Computed values

PET-MAD-S 1.6+D3(BJ) (machine-learned potential) run on wolframite-type indium vanadate finished: volume = 10.9 Å^3/atom; vs measured: InVO4 (Cmcm): volume = 13.53 Å³/atom (diffraction)
LDA run on IrO2 in P42/mnm, V substituting for Ir, 1 in 8 (remark: doubtful: it includes the strain energy of another functional's geometry) finished: ΔE_sub = -4.71 eV
r2SCAN run on cubic TaNb3C4 (tantalum niobium carbide) in Pm-3m, neutral v_C (next to 4 Nb and 2 Ta), 32-atom supercell finished: DOS within ~0.4 eV of EF = 0.359 states/eV per atom
PET-OMAD-S+D3(BJ) (machine-learned potential) run on trigonal Hf2Sn3S10 (hafnium tin sulfide) in P-3m1, neutral v_S (site 4 of 5), 45-atom supercell, elemental reference states finished: formation enthalpy = 1.98 eV
HSE06 run on HfTiV2Se8 (hafnium titanium vanadium selenide), neutral Hf_V in a sheet, 36-atom supercell (remark: doubtful) finished: work function φ = 5.69 eV
SOGGA11 run on rhombohedral Mn3Ge (manganese germanide) in R-3m finished: DOS within ~0.4 eV of EF = 1.475 states/eV per atom, spin polarization near the Fermi level = 37.64 %, maximum local spin moment = 1.744 μ_B; vs measured: Mn3Ge (hexagonal, breathing kagome, P63/mmc): ordered moment = 2.2 μB (for Mn, 10 K, polarized neutron diffraction)
HISS run on monoclinic Zr5TiC6 (zirconium titanium carbide) in C2/m, (100) slab, slab thickness = 20.8 Å finished: DOS within ~0.2 eV of EF = 0.081 states/eV per atom
r2SCAN run on CaNbGe in I4/mmm finished: volume = 21.9 Å^3/atom
HSE06 run on hexagonal calcium nitride chloride (Ca2NCl) in P63/mmc, (11-20) slab, slab thickness = 5.4 Å finished: computed bandgap energy = 1.57 eV
AM05 run on monoclinic ZnTiNb2O8 (zinc titanium niobium oxide) in P2, neutral Ti_Nb (6-fold site), 24-atom supercell finished: net spin magnetisation per cell = 1 μ_B, maximum local spin moment = 0.358 μ_B
r2SCAN+rVV10 run on rhombohedral NiBi2PtO6 (nickel bismuth platinum oxide) in R3, neutral H_i, 30-atom supercell finished: net spin magnetisation per cell = 5 μ_B, maximum local spin moment = 1.640 μ_B
PBEsol run on tetragonal SrCr2P2 (strontium chromium phosphide) in I4/mmm, Zr_Sr, 1 of 5 replaced finished: DOS within ~0.4 eV of EF = 0.829 states/eV per atom, net spin magnetisation per cell = 0.000 μ_B, maximum local spin moment = 1.356 μ_B
HSEsol run on triclinic MnAs2F12 in P-1, free-standing 2D crystal, N = 2 layers finished: computed bandgap energy = 5.11 eV
optB88-vdW run on trigonal intermetallic Ba2Ca7 (10-10) in P-31m, slab thickness = 11.9 Å finished: surface energy γ = 0.72 J/m2
PBEsol run on tetragonal intermetallic Pt3Cu2 in P4/m, neutral v_Pt (next to 6 Cu and 6 Pt), 30-atom supercell finished: DOS within ~0.4 eV of EF = 0.931 states/eV per atom
rVV10 run on trigonal HfSn3S3Se5 in P3m1, Cl_S (site 3 of 3), 1 of 9 replaced finished: a = 3.840 Å, c-axis lattice parameter = 24.22 Å, average bond length at the dopant site (3 nearest neighbors) = 2.849 Å, change in average atomic volume = 0.992 %